We ran DFT-r2SCAN on As2GaIn4Sb3 [#119] and found that its atomic volume is 31.2 Å³ per atom.
We ran r²SCAN+D3(BJ) on Sb2Bi2Se3Te3 [Cm] and found that its atomic volume is 30.9 Å³ per atom.
When Au2SnS2Te [Cmc21] is calculated with PET-OMAD-S+D3(BJ) (machine-learned potential) (remark: doubtful: it relaxed to a cell whose proportions differ from the given one's by over 8%), the atomic volume is 23.9 Å³ per atom.
We ran DFT-r2SCAN on PtPdTe2Se2 [P21/c] and found that its atomic volume is 22.2 Å³ per atom.
When S5SeSr6 [#12] is calculated with PET-OMat-S (machine-learned potential), the atomic volume is 28.4 Å³ per atom.
When LiNbO3-type NiO3Ti is calculated with DFT-PBEsol (remark: not the ground state), the atomic volume is 9.8 Å³ per atom. Measurements on NiO3Ti (R-3) find a volume of 10.11 Å³/atom (diffraction).
When intermetallic Au4Sn2Bi3 [#12] is calculated with DFT-r2SCAN, the atomic volume is 25.1 Å³ per atom.
We ran DFT-r2SCAN on GeIr2LaP [#129] and found that its atomic volume is 17.6 Å³ per atom.
We ran DFT-PBEsol on intermetallic Rh3Cu7 [#12] and found that its atomic volume is 12.1 Å³ per atom.
When PtAgBi2 [P-3m1] is calculated with r²SCAN+SOC, the atomic volume is 24.6 Å³ per atom.
When As4Bi4S3Se8Te [#6] is calculated with rev-vdW-DF2, the atomic volume is 25.7 Å³ per atom.
We ran r²SCAN+D3(BJ) on In4Se3S [Pm] and found that its atomic volume is 28.8 Å³ per atom.
When B7CNb4 [#187] is calculated with PET-OMAD-S (machine-learned potential), the atomic volume is 9.5 Å³ per atom.
We ran DFT-HSE06 on Ni5AgAu2In16 [I222] and found that its atomic volume is 19.8 Å³ per atom.
We ran DFT-HSE06 on Si [#12] and found that its atomic volume is 21.5 Å³ per atom. Experimentally, Si (Fd-3m) has a volume of 20.02 Å³/atom (298 K, diffraction).
We ran DFT-r2SCAN on EuNiSi2 (europium nickel silicide) [#63] (remark: not the ground state) and found that its atomic volume is 17.2 Å³ per atom.
When In2GeSTe2 [I4mm] is calculated with DFT-r2SCAN, the atomic volume is 26.9 Å³ per atom.
We ran DFT-r2SCAN on KCO2H [#63] and found that its atomic volume is 13.7 Å³ per atom.
When Rb2NbI6 (rubidium niobium iodide) [#225] is calculated with vdW-DF3-opt1, the atomic volume is 39.0 Å³ per atom.
We ran DFT-PBEsol on Li2RaSnSe4 (lithium radium tin selenide) [#121] and found that its atomic volume is 27.3 Å³ per atom.
When MgPbF6 (magnesium lead fluoride) [#148] is calculated with DFT-PBEsol, the atomic volume is 14.3 Å³ per atom. In the lab, it shows a volume of 13.88 Å³/atom (diffraction).
We ran DFT-PBEsol on TiRuRhZn [F-43m] and found that its atomic volume is 13.6 Å³ per atom.
When Ba2BiCa2SSb [#107] is calculated with SevenNet-0 (machine-learned potential), the atomic volume is 36.4 Å³ per atom.
We ran Stillinger-Weber (force field) on HgS3Te2Zn4 [#160] and found that its atomic volume is 24.4 Å³ per atom.
When LaPd2Sn2 [C2/m] is calculated with PET-OMat-S (machine-learned potential), the atomic volume is 23.6 Å³ per atom.
When Mg4O16Te3W [#5] is calculated with DFT-HSE06, the atomic volume is 10.9 Å³ per atom.
We ran DFT-PBEsol on In3BiTe4 (indium bismuth telluride) [#139] and found that its atomic volume is 30.6 Å³ per atom.
We ran DFT-r2SCAN on intermetallic Mn4FeNi5 [#12] and found that its atomic volume is 12.3 Å³ per atom.
We ran rev-vdW-DF2 on SSe7Ta4 [#6] and found that its atomic volume is 21.5 Å³ per atom.
When intermetallic SrAgAl6 [#123] is calculated with rMS-RPBEl, the atomic volume is 21.1 Å³ per atom.
When TiSe3 [P21/m] is calculated with r²SCAN+D3(BJ), the atomic volume is 21.5 Å³ per atom.
We ran DFT-PBEsol on intermetallic Fe7Ir [#139] and found that its atomic volume is 11.6 Å³ per atom.